Formula & Symmetry & Case & experiment & Functional & Result \\
\hline
ordered Ga0.75Al0.25P0.25As0.75 & R3m, rhombohedral & - & - & PBE+SOC & theoretical widest DOS gap near the Fermi level EF 0.933 eV; theoretical gap between the highest occupied and lowest unoccupied levels 0.933 eV \\
hafnium tin carbide HfSn3C4 & P-43m, cubic & - & - & DFT (PBE) & theoretical widest DOS gap near the Fermi level EF 1.804 eV; theoretical gap between the highest occupied and lowest unoccupied levels 1.804 eV \\
copper cadmium tin oxide Cu2CdSnO4 & C2/m, monoclinic & (010) facet, 6.5 Å film & - & DFT (PBEsol) & ionization potential (IP) 4.81 eV \\
ordered Hf0.6Zr0.4N & C2/m, monoclinic & neutral antisite Hf on the Zr sublattice (HfZr), 30-atom cell & - & DFT (PBE) & DOS within ~0.4 eV of EF 0.322 states/eV per atom \\
Ti3PtSi4 & Pm & neutral B interstitial, 32-atom cell, from the pure elements & - & DFT (PBEsol) & formation energy 0.42 eV \\
zinc-blende AlAs & F-43m & - & static permittivity = 10.06 (300 K) & DFT (PBE) & static εr 11.6 \\
ordered W0.25Mo0.75(0001) surface & R-3m, rhombohedral & 5.4 Å film & - & EAM (force field) & E_surf 2.91 J m⁻² \\
ordered Hf0.5Ti2.5WC4 & C2/m, monoclinic & neutral W vacancy defect (VW), 32-atom cell, from the pure elements & - & PET-OMat-S (machine-learned potential) & formation energy 3.90 eV \\
3R-MoSe2 & R3m, rhombohedral & ultrathin sheet, 1 layer & - & PBE+D3(BJ) & cleaving energy 0.56 J m⁻² \\
B1 LiCl & - & neutral Li vacancy defect (VLi), 32-atom cell, Li-rich & - & DFT (PBEsol) & formation energy 4.84 eV \\
TlAs & - & (110) film, about 9 Å thick, with Bi for the outermost As & - & PBE+D3(BJ) & DOS within ~0.2 eV of EF 0.167 states/eV per atom \\
yttrium indium nitride YInN2 & I4_1/amd, tetragonal & (001) facet, 4.7 Å film & - & DFT (PBE) & work function 3.78 eV \\
zinc blende SnC & F-43m, cubic & - & - & PET-OMAD-S (machine-learned potential) & atomic volume 15.9 Å3/atom \\
ordered Ga0.5Al0.5N(11-20) surface & R3m, rhombohedral & 9.4 Å film & - & DFT (PBEsol) & electron affinity (EA) 3.70 eV \\
ordered Sn0.4Ge0.6Se0.4Te0.6(010) surface & Cm, monoclinic & 4.2 Å film & - & DFT (PBEsol) & E_surf 0.24 J m⁻² \\
scandium copper aluminum oxide ScCu2AlO4 & C2/m, monoclinic & (010) facet, 4.5 Å film & - & DFT-LDA & theoretical lowest direct bandgap 1.794 eV \\
lead silicide PbSi11 & P3m1, trigonal & Al at the Si position (AlSi) (site 5 of 11), 1 in 44 & - & r2SCAN meta-GGA & substitution energy E_sub 0.34 eV \\
matlockite-type SrFBr(100) surface & P4/nmm, tetragonal & 8.3 Å film & - & DFT (PBEsol) & theoretical bandgap energy 4.37 eV \\
MoSeTe & P6_3mc, hexagonal & - & - & DFT-LDA & atomic volume 22.0 Å3/atom \\
Fe2Ni3 & Immm & - & Fe0.4Ni0.6 (alloy, Fm-3m): saturation moment per atom = 1.5 μB (magnetisation) & WC & net spin moment 1.42 μB per atom \\
indium gallium zinc oxide InGaZnO4 & R3m, rhombohedral & - & InGaZnO4 (R-3m): band gap = 3.27 eV (powder, optical gap) & PBE0+D3(BJ)-ATM & theoretical lowest direct bandgap 3.846 eV \\
1T-TiS2 & - & under +1.5% of biaxial strain in the (0001) plane & - & PBE+D3(BJ) & DOS within ~0.4 eV of EF 0.207 states/eV per atom \\
LiPdAl2 & Fm-3m & - & - & BLYP & DOS within ~0.4 eV of EF 0.225 states/eV per atom \\
Ta-W-Mo compound TaWMo & P3m1, trigonal & (11-20) facet, 4.5 Å film & - & MACE-MPA-0 (machine-learned potential) & E_surf 2.79 J m⁻² \\